DFT results

RbLuMg2Se4 [R-3m] | r²SCAN+rVV10 | formation energy: -1.7 eV atom⁻¹
B19 AuCd | r2SCAN | formation energy: -0.2 eV atom⁻¹; vs measured: AuCd (Pm-3m): formation enthalpy -37.8 kJ/mol